1. CaMn4P2 (Cmmm): r²SCAN volume 16.2 Å^3/atom
2. tetragonal ZnPd₃La₂Si₄ (P4̄m2): r²SCAN volume 18.4 Å^3/atom
3. tetragonal HfCaO₃ (I4/mcm): r²SCAN volume 12.9 Å^3/atom
4. rhombohedral Au₂Li₂RbSb₂ (R3̄m): r2SCAN+rVV10 volume 24.6 Å^3/atom
5. orthorhombic CaNaK₂Br₅ (Cmc2₁): r2SCAN+rVV10 volume 32.0 Å^3/atom
6. orthorhombic SbPO₄ (Cmcm): r²SCAN volume 13.9 Å^3/atom
7. monoclinic Am₃Cr₄LaO₁₂ (Pm): r2SCAN+U volume 11.5 Å^3/atom
8. tetragonal Cu₂Ni₅Nb (I4/mmm): r²SCAN volume 11.5 Å^3/atom
9. Rb3Pa3TiS8 (R-3m): r2SCAN+rVV10 volume 28.0 Å^3/atom
10. TlBiSeCl2 (Cmcm): r2SCAN+rVV10 volume 30.5 Å^3/atom
11. C10H12CdO8 (C2/c): r2SCAN+rVV10 volume 9.0 Å^3/atom
12. Ba2PuTaO6 (C2/m): r²SCAN volume 15.7 Å^3/atom
13. monoclinic Bi₂Sn₃In₈ (C2/m): r²SCAN volume 28.6 Å^3/atom
14. monoclinic Cr₂K₂O₇ (C2/c): r²SCAN volume 16.1 Å^3/atom [measured: volume 16.30 Å³/atom (293 K, diffraction)]
15. monoclinic Y₂Si₉B₃₆C (Cm): r²SCAN volume 10.1 Å^3/atom
16. monoclinic Ti₅LaBa₄O₁₅ (C2/m): r2SCAN+U volume 12.7 Å^3/atom
17. Ca3RhAs2 (Pnma): r²SCAN volume 23.8 Å^3/atom
18. cubic GaMn₄Hf (F4̄3m): r²SCAN volume 14.4 Å^3/atom
19. cubic Cu₃As (Pm3̄m): r²SCAN volume 12.7 Å^3/atom [measured: Cu3As (P-3c1): volume 13.48 Å³/atom (diffraction)]
20. orthorhombic TaCr₃Ag₂S₈ (Pmna): r²SCAN volume 19.3 Å^3/atom
21. Tl2Ag2NpS4 (C2/m): r²SCAN volume 24.5 Å^3/atom
22. AcMo(PO4)2 (P-3): r2SCAN+U volume 13.2 Å^3/atom
23. orthorhombic ordered Mg₂.₇₅Zn₂.₂₅Cu (Cmmm): r²SCAN volume 16.6 Å^3/atom
24. defect chalcopyrite Ga₂MnSe₄: r²SCAN volume 25.2 Å^3/atom [measured: volume 24.76 Å³/atom (diffraction)]
25. orthorhombic Bi₃SnBa₂ (Pnma): r2SCAN+rVV10 volume 37.0 Å^3/atom
26. rhombohedral ScO₃H₃ (R3̄): r²SCAN volume 8.7 Å^3/atom
27. tetragonal Cr₂NpSi₂C (P4/mmm): r²SCAN volume 14.1 Å^3/atom
28. tetragonal Sn₆CuSr (P4/mmm): r²SCAN volume 28.3 Å^3/atom
29. YMgPd4Ga2 (R-3m): r²SCAN volume 16.7 Å^3/atom
30. cubic PuInK₂O₆ (Fm3̄m): r2SCAN+U volume 14.4 Å^3/atom
31. Sc6PtP2Se3 (C2/m): r²SCAN volume 19.9 Å^3/atom
32. monoclinic Cd₂SrK₂S₄ (C2/m): r2SCAN+rVV10 volume 26.9 Å^3/atom